DFT results

| Formula | Symmetry | System | Functional | Remark | Result | measured |
|---|---|---|---|---|---|---|
| matlockite-type BaBrF | P4/nmm | - | DFT-r2SCAN | - | volume 25.5 Å³ per atom | volume 25.20 Å³/atom (diffraction) |
| Ca(SeCN)$_{2}$ | C2/c | gap: HSE06, wavelength: 589, thickness: 500 | an independent-particle absorption spectrum (r2SCAN, shifted to HSE06's gap) | - | theoretical height of the onset of absorption above the band gap 0.26 eV; refractive index at 589 nm 2.10; birefringence at 589 nm 0.583 | - |
| Pu3O4Te | P4/mmm | - | DFT-r2SCAN | - | volume 17.6 Å³ per atom | - |
| monoclinic lutetium oxide | - | Al in an interstitial position | r2SCAN, against HSE06's band edges | - | defect's deepest level, from the nearer band edge 1.45 eV | - |
| CaSeO4 | I41/a | - | DFT-r2SCAN | - | formation energy -1.81 eV per atom | CaSeO4 (phase not stated): formation enthalpy -265.25 kcal/mol (298 K) |
| cubic Laves phase CaNi$_{2}$ | - | - | OFR2 | - | density 5.89 g/cm³; states at Fermi level 1.02 per eV per atom | - |
| BaSrLa$_{4}$Be$_{2}$O$_{10}$ | P2$_{1}$ | - | DFT-r2SCAN | - | shear modulus 60 GPa; Young's modulus 156 GPa | - |
| TiCrC$_{2}$(10$\bar{1}$4) surface | R$\bar{3}$m | - | DFT-r2SCAN | on (10−14), N next to Ti, H to C | energy of NH3's fragments side by side in r2SCAN -0.14 eV | - |